Calculated properties

F3 H1 Si1 (P63), under 8 GPa by DFT (LDA) => orientationally averaged effective hole mass (harmonic average) 2.638 m₀
Ag2 Mn1 Sb2 Se6 (C2), C2 atomic arrangement with 67% mixed pairs by DFT (r2SCAN) => magnetization M 0.4 μB per atom
Fe2 Ni5 Pd4 Pt1 (Pm), +2.25% (001) biaxial strain, out-of-plane dimension fixed by EAM (force field) => energy relative to the unstrained structure 13.31 meV/atom, average in-plane stress (tensile positive) 7.074 GPa
Br5 Li2 Ni1 (Cm), +1.6% (010) biaxial strain, out-of-plane dimension fixed by DFT-PBEsol => magnetization M 0.0 μB per atom
B2 Ba1 Pt2 (I4/mmm) by PET-OMat-S (machine-learned potential) => E_f -0.3 eV per atom
Au2 Hg1 S2 Sn1 Te2 (Fmm2) by r²SCAN+D3(BJ) => electronic density of states near the Fermi level (within about 0.2 eV) 0.080 states/eV per atom
Ag1 C1 Mn1 Sc2 (P4/mmm) by PET-OMat-S (machine-learned potential) (remark: not the ground state) => E_f -0.4 eV per atom
C2H3N (P21/c), under 6 GPa by r²SCAN+D3(BJ) => length of lattice vector a 3.494 angstrom, unit-cell parameter b 7.424 angstrom, lattice parameter c 7.081 angstrom, density ρ 1.493 g/cm^3, average distance from each atom to its closest neighbor 1.108 angstrom, shortest center-to-vertex distance in the C coordination polyhedron 1.085 angstrom; vs experiment: C2H3N (P21/c): a = 4.102, b = 8.244, c = 7.97 Å (single crystal, 201 K, single-crystal X-ray diffraction, on the paper's own axes)
C10H4N4S4 (P21/c), under 6 GPa by DFT (LDA) => conduction-band effective mass 2.52 m₀
Br2 Ge1 I1 (C2/m), under 1 GPa by MGGAC => conduction-band effective mass 1.09 m₀
Co1 Pb2 V5 (P-4m2) by r²SCAN-L (remark: doubtful: the average over energy may be far from the value at the Fermi level itself, and can even change the other way) => electronic density of states near the Fermi level (within about 0.2 eV) 0.918 states/eV per atom
Mn2FeCoC4 (I-4), -1.2% uniaxial strain along [001] by DFT-PBEsol => magnetization M 0.1 μB per atom
Al1 Co2 Ni1 (Fm-3m), under uniaxial strain of -1.6% in the [111] direction by DFT-PBEsol => V/N 11 Å³ per atom
SiO2 (Ia-3d), +1.5% biaxial strain in the (111) plane by DFT-PBEsol => V/N 18 Å³ per atom; vs experiment: unstrained SiO2 (P3221): volume = 12.54 Å³/atom (diffraction)
Bi1 S6 Sb1 Sc2 (Cm) by HSE06+D3(BJ) => calculated energy gap 1.8 eV
AsS2 (P-3m1) by r²SCAN+D3(BJ) => length of lattice vector a 3.429 angstrom, lattice parameter c 5.876 angstrom, density ρ 3.860 g/cm^3, average distance from each atom to its closest neighbor 2.454 angstrom